Calculated properties

Ti2AgZn (I4/mmm) was studied in r2SCAN, where its highest magnetic moment on any atom equals 0.82 Bohr magnetons, its saturation magnetization equals 0.00 T, its Fermi-level spin polarization magnitude equals 0.0 % and its min(E_non-FM) − EFM equals -4 meV per magnetic atom.
Within PBE, Sr₅Gd₂Se₄S₄ (Cmmm) is found to have a highest magnetic moment on any atom of 6.90 Bohr magnetons, a saturation magnetization of 0.00 T and a min(E_non-FM) − EFM of -2 meV per magnetic atom.
Co₃SbO₆ (R3) was studied in r2SCAN+U, where its highest magnetic moment on any atom equals 2.58 Bohr magnetons and its saturation magnetization equals 0.00 T.
Within r2SCAN+U, K₂MnPdF₆ (P4/m) is found to have a highest magnetic moment on any atom of 4.12 Bohr magnetons, a saturation magnetization of 0.00 T and a min(E_non-FM) − EFM of -194 meV per magnetic atom.
Within r2SCAN+U+rVV10, orthorhombic perovskite LaMnO₃ is found to have a highest magnetic moment on any atom of 3.49 Bohr magnetons, a saturation magnetization of 0.78 T, a Fermi-level spin polarization magnitude of 100 % and a min(E_non-FM) − EFM of 32 meV per magnetic atom. Measurements on LaMnO3 (Pnma) find an ordered moment of 3.7 μB (for Mn).
Co9H (I4/mmm) was studied in r2SCAN, where its highest magnetic moment on any atom equals 1.99 Bohr magnetons, its saturation magnetization equals 1.91 T, its Fermi-level spin polarization magnitude equals 64 % and its min(E_non-FM) − EFM equals 282.2 meV per magnetic atom.
Within PBE, NaCuMnSe2 (P21/m) is found to have a highest magnetic moment on any atom of 3.80 Bohr magnetons, a saturation magnetization of 0.00 T and a min(E_non-FM) − EFM of -303 meV per magnetic atom.
Within r2SCAN, Gd₃O₃N (Cmcm) is found to have a highest magnetic moment on any atom of 6.86 Bohr magnetons, a saturation magnetization of 0.79 T and a min(E_non-FM) − EFM of -4 meV per magnetic atom.
Within r2SCAN+U, Mn₇O₁₂ (C2/m) is found to have a highest magnetic moment on any atom of 4.00 Bohr magnetons, a saturation magnetization of 0.00 T and a min(E_non-FM) − EFM of -15 meV per magnetic atom.
Ba₄Fe₃ZrO₁₂ (Im-3) was studied in r2SCAN+U, where its highest magnetic moment on any atom equals 3.32 Bohr magnetons, its saturation magnetization equals 0.53 T and its min(E_non-FM) − EFM equals 20.4 meV per magnetic atom.
Within r2SCAN, Cs₁₀Cu₉Br₆Cl₁₄ (P-1) (remark: the magnetic order is undecided) is found to have a highest magnetic moment on any atom of 0.32 Bohr magnetons, a saturation magnetization of 0.00 T and a min(E_non-FM) − EFM of -1 meV per magnetic atom.
K₂CoI₄ (P2₁) was studied in r2SCAN+U, where its highest magnetic moment on any atom equals 2.60 Bohr magnetons, its saturation magnetization equals 0.00 T and its min(E_non-FM) − EFM equals -1 meV per magnetic atom.
Sr₄Cu₃ScO₈ (P4/mnc) was studied in r2SCAN, where its highest magnetic moment on any atom equals 0.43 Bohr magnetons, its saturation magnetization equals 0.00 T and its min(E_non-FM) − EFM equals -61 meV per magnetic atom.
Cr3TiV2O12 (Cm) was studied in r2SCAN+U, where its highest magnetic moment on any atom equals 2.19 Bohr magnetons, its saturation magnetization equals 0.52 T and its min(E_non-FM) − EFM equals 4 meV per magnetic atom.
Within r2SCAN, CrHfN₂ (I4₁/amd) is found to have a highest magnetic moment on any atom of 2.61 Bohr magnetons, a saturation magnetization of 0.79 T, a Fermi-level spin polarization magnitude of 20 % and a min(E_non-FM) − EFM of 67 meV per magnetic atom.
MnCr2S4 (C2/m) was studied in r2SCAN, where its highest magnetic moment on any atom equals 4.22 Bohr magnetons, its saturation magnetization equals 0.00 T and its min(E_non-FM) − EFM equals -3 meV per magnetic atom. As measured, MnCr2S4 (Fd-3m) has an ordered moment of 4.7 μB (powder, for Mn, 4.2 K, neutron diffraction). As measured, MnCr2S4 (spinel, Fd-3m) has a saturation moment per atom of 0.181 μB (4.2 K, at 10 kOe).